When SrCrO$_{4}$ (P2$_{1}$/c) is calculated with HSE06, the computed E$_{g}$ is 4.27 eV. In experiments on SrCrO4 (P21/c), the band gap is 2.44 eV (powder, UV-visible diffuse reflectance).
When ZrV$_{2}$Ga$_{4}$ (I4/mmm) is calculated with r²SCAN, the computed E$_{g}$ is 0.00 eV.
We ran HSE06 on CdSb$_{2}$O$_{6}$ (P-31m) and found that its computed E$_{g}$ is 3.53 eV. In the lab, it shows an optical gap of 3.48 eV (at an unstated temperature, from a diffuse-reflectance Tauc plot, on a powder).
We ran HSE06 on ZnInGaS4 (I-4) and found that its computed E$_{g}$ is 3.09 eV.
When wolframite-type ScTaO$_{4}$ is calculated with HSE06, the computed E$_{g}$ is 5.83 eV.
We ran HSE06 on UWO$_{6}$ (R-3) and found that its computed E$_{g}$ is 3.10 eV.
We ran HSE06 on wurtzite MgTe and found that its computed E$_{g}$ is 3.31 eV. As measured, it has a band gap of 3.49 eV (β, wurtzite, direct).
We ran r²SCAN+rVV10 on Li$_{8}$HgCd$_{3}$Cl$_{16}$ (Pmmm) and found that its computed E$_{g}$ is 3.48 eV.